Simulation summary

| compound | space group | case | functional | remark | result | lab value |
|---|---|---|---|---|---|---|
| C12H8N2O4 | P-1, #2 | - | r2SCAN+D4 | - | electron band mass 0.99 m_0 | - |
| Pb3SSeTe | P3m1, #156 | - | r²SCAN | - | volume 30 Å^3/atom | - |
| hafnon (hafnium silicate) | - | +0.5% (001) biaxial strain | HSE06 | - | calculated energy band gap 7.2 eV | unstrained HfSiO4 (amorphous): band gap 6.0 eV |
| HfIr2Cu | P4/mmm | - | PET-MAD-S 1.6 (machine-learned potential) | - | volume 15 Å^3/atom | - |
| MoCl6 | P-31m, #162 | P = 2 GPa | rev-vdW-DF2 | - | volume 22 Å^3/atom | - |
| HfNiSi2 | Cmcm, #63 | - | r2SCAN+rVV10 | - | formation enthalpy -0.7 eV per atom | - |
| Zr2VRh3 | Immm, #71 | - | PET-OMat-S (machine-learned potential) | without LO-TO splitting | maximum zone-center phonon frequency (no LO-TO splitting) 242 cm^-1 | - |
| GaAlBSb3 | Cm, #8 | - | r2SCAN+D3(BJ) | doubtful: it includes the strain energy of another functional's geometry | formation enthalpy 0.0 eV per atom | - |
| Ta3V2Al6 | Cmmm, #65 | - | GGA-PBEsol | - | calculated energy band gap 0.0 eV | - |
| V3Ru3Ga2 | R3m, #160 | - | PET-MAD-S 1.6 (machine-learned potential) | without LO-TO splitting | maximum zone-center phonon frequency (no LO-TO splitting) 280 cm^-1 | - |
| PtNi4 | I4/mmm | - | GGA-PBEsol | without LO-TO splitting | maximum zone-center phonon frequency (no LO-TO splitting) 280 cm^-1 | - |
| NaBe2Zn2P3 | R-3m | R-3m order with 100% unlike pairs | PET-OMat-S+D3(BJ) (machine-learned potential) | - | incompressibility 65 GPa | - |
| LiBSe2 | I-42d | - | GGA-PBEsol | - | formation enthalpy -0.6 eV per atom | - |
| Mn3Fe2Ni | P3m1 | - | LDA | doubtful: it includes the strain energy of another functional's geometry | formation enthalpy 0.6 eV per atom | - |
| K2AgAuS2 | Ama2, #40 | - | AM05 | doubtful: it includes the strain energy of another functional's geometry | formation enthalpy -0.6 eV per atom | - |
| SnSe2 | Pbca | - | LDA | - | volume 27 Å^3/atom | SnSe2 (P-3m1): volume 25.73 Å³/atom (diffraction) |